{"compound": "GdLuO3", "space_group": "P3m1", "method": "hybrid DFT (HSE06)", "calculated largest Eg near the Fermi energy [eV]": 5.843, "calculated energy gap between occupied and unoccupied states [eV]": 5.843, "largest local magnetic moment (spin contribution) [μ_B]": 6.841}
{"compound": "Mg2TiSiO6", "space_group": "R3", "method": "DFT (r2SCAN)", "calculated largest Eg near the Fermi energy [eV]": 3.858, "calculated energy gap between occupied and unoccupied states [eV]": 3.858}
{"compound": "beta-Si3N4", "method": "PBE+D3", "calculated largest Eg near the Fermi energy [eV]": 4.335, "calculated energy gap between occupied and unoccupied states [eV]": 4.335, "observed": "Si3N4 (amorphous): band gap 4.8 eV (photoelectron spectroscopy)"}
{"compound": "Ta2NbVO10", "space_group": "Pm", "system": "N_O center (site 2 of 10), 10% N substitution", "method": "DFT (PBE)", "remark": "doubtful: the moment doesn't fit the electron count, so bands are partly filled on this k-mesh", "calculated largest Eg near the Fermi energy [eV]": 0.225, "calculated energy gap between occupied and unoccupied states [eV]": 0.000}
{"compound": "Sn3GeO8", "space_group": "Cmmm", "system": "v_Sn^{0} center (site 2 of 2), 24-site supercell", "method": "DFT (PBE)", "calculated largest Eg near the Fermi energy [eV]": 0.856, "calculated energy gap between occupied and unoccupied states [eV]": 0.000}
{"compound": "CdCr2Se4 spinel", "system": "v_Cr^{0} center, 28-site supercell", "method": "DFT (r2SCAN)", "calculated largest Eg near the Fermi energy [eV]": 0.206, "calculated energy gap between occupied and unoccupied states [eV]": 0.000, "observed": "undoped CdCr2Se4 (spinel, Fd-3m): optical gap 1.35 eV (190 K, optical absorption edge)"}
{"compound": "Ga5AlN6", "space_group": "R3", "system": "As_N center (site 2 of 4), substituted fraction x = 1/24", "method": "PBE0@PBE", "calculated largest Eg near the Fermi energy [eV]": 3.566, "calculated energy gap between occupied and unoccupied states [eV]": 3.566}
{"compound": "In8TeSSe6", "space_group": "P3m1", "system": "S_Se^{0} center (site 4 of 6), 48-site supercell", "method": "PBEsol0", "calculated largest Eg near the Fermi energy [eV]": 1.555, "calculated energy gap between occupied and unoccupied states [eV]": 1.555}
{"compound": "ScAlSb2", "space_group": "R3m", "system": "Ca substituting for Sc, 1 in 7", "method": "hybrid DFT (HSE06)", "calculated largest Eg near the Fermi energy [eV]": 1.162, "calculated energy gap between occupied and unoccupied states [eV]": 0.119, "largest local magnetic moment (spin contribution) [μ_B]": 0.053}
{"compound": "wurtzite GaAs", "space_group": "P6_3mc", "system": "Al_Ga center, substituted fraction x = 1/24", "method": "DFT (PBEsol)", "calculated largest Eg near the Fermi energy [eV]": 0.486, "calculated energy gap between occupied and unoccupied states [eV]": 0.486, "observed": "undoped GaAs (cubic, F-43m): band gap 1.4 eV (298 K)"}
{"compound": "Bi2Sb2S3Te3", "system": "P_S center (next to 3 Sb) in a sheet, substituted fraction x = 1/6", "method": "PBE+D4", "remark": "doubtful: the moment doesn't fit the electron count, so bands are partly filled on this k-mesh", "calculated largest Eg near the Fermi energy [eV]": 0.592, "calculated energy gap between occupied and unoccupied states [eV]": 0.000}
{"compound": "Na4HgP2", "space_group": "R-3m", "system": "Sn_P center, substituted fraction x = 1/8", "method": "hybrid DFT (HSE06)", "calculated largest Eg near the Fermi energy [eV]": 0.590, "calculated energy gap between occupied and unoccupied states [eV]": 0.000, "total magnetic moment per cell [μ_B]": 1, "largest local magnetic moment (spin contribution) [μ_B]": 0.392}
{"compound": "In3Al3AsSb5", "space_group": "Pmm2", "method": "hybrid DFT (HSE06)", "calculated largest Eg near the Fermi energy [eV]": 1.025, "calculated energy gap between occupied and unoccupied states [eV]": 1.025}
{"compound": "24R-SiC", "system": "N_C center (site 7 of 8), 12.5% N substitution", "method": "LAK", "calculated largest Eg near the Fermi energy [eV]": 1.319, "calculated energy gap between occupied and unoccupied states [eV]": 0.000, "observed": "undoped SiC (24R, R3m): band gap 2.73 eV (indirect, exciton energy gap (exciton binding energy not added), low temperature, optical absorption and luminescence)"}
{"compound": "CdZnSn2O6", "space_group": "R3", "method": "HSE06@PBE", "calculated largest Eg near the Fermi energy [eV]": 2.910, "calculated energy gap between occupied and unoccupied states [eV]": 2.910}
{"compound": "Bi2Sb2Se3Te3", "system": "v_Se^{0} center (next to 3 Bi and 3 Sb) in a sheet, 20-site supercell", "method": "HSE06@PBE", "calculated largest Eg near the Fermi energy [eV]": 0.835, "calculated energy gap between occupied and unoccupied states [eV]": 0.835}
{"compound": "ZrTi3O8", "space_group": "Cmmm", "method": "hybrid DFT (HSE06)", "calculated largest Eg near the Fermi energy [eV]": 3.584, "calculated energy gap between occupied and unoccupied states [eV]": 3.584}
{"compound": "rutile GeO2", "method": "DFT (PBE)", "calculated largest Eg near the Fermi energy [eV]": 1.580, "calculated energy gap between occupied and unoccupied states [eV]": 1.580, "observed": "band gap 4.68 eV (rutile, 10 K, optical absorption)"}
{"compound": "PbHfO3", "space_group": "Pbam", "system": "In_Pb center (4-fold site), substituted fraction x = 1/8", "method": "DFT (PBEsol)", "remark": "doubtful: the moment doesn't fit the electron count, so bands are partly filled on this k-mesh", "calculated largest Eg near the Fermi energy [eV]": 1.046, "calculated energy gap between occupied and unoccupied states [eV]": 0.000, "observed": "undoped PbHfO3 (perovskite, Pbam): band gap 3.4 eV (optical measurement)"}
{"compound": "ferroelectric LiTaO3", "space_group": "R3c", "system": "Pd_Li center, substituted fraction x = 1/8", "method": "DFT (PBEsol)", "calculated largest Eg near the Fermi energy [eV]": 1.083, "calculated energy gap between occupied and unoccupied states [eV]": 0.000, "observed": "undoped LiTaO3 (R3c): band gap 4.8 eV (powder, UV-vis diffuse reflectance)"}
{"compound": "MgGaAlO4", "space_group": "Imma", "method": "hybrid DFT (HSE06)", "calculated largest Eg near the Fermi energy [eV]": 5.461, "calculated energy gap between occupied and unoccupied states [eV]": 5.461}
{"compound": "Mg4TeSe3", "space_group": "P-43m", "system": "Cl_Se center, substituted fraction x = 1/12", "method": "HSE06+D3(BJ)", "calculated largest Eg near the Fermi energy [eV]": 2.216, "calculated energy gap between occupied and unoccupied states [eV]": 0.000, "largest local magnetic moment (spin contribution) [μ_B]": 0.014}
{"compound": "Bi3SbSeSTe4", "system": "Sb_Bi^{0} center (next to 1 Se and 5 Te) in a sheet, 20-site supercell", "method": "DFT (PBEsol)", "calculated largest Eg near the Fermi energy [eV]": 0.751, "calculated energy gap between occupied and unoccupied states [eV]": 0.751}
{"compound": "Cs2ClBr", "space_group": "P4/mmm", "system": "under +1.2% of biaxial strain in the (001) plane", "method": "hybrid DFT (HSE06)", "calculated largest Eg near the Fermi energy [eV]": 6.022, "calculated energy gap between occupied and unoccupied states [eV]": 6.022}